Benchmark for C22H8NiO6S12 (P21/c)

Volume: calculated: rVV10 14.1 Å³/atom; r²SCAN+D3(BJ) 14.03 Å³/atom; LDA 12.93 Å³/atom; MACE-MPA-0+D3(BJ) (machine-learned potential) 14.93 Å³/atom | expt.: 14.38 Å³/atom (290 K, diffraction)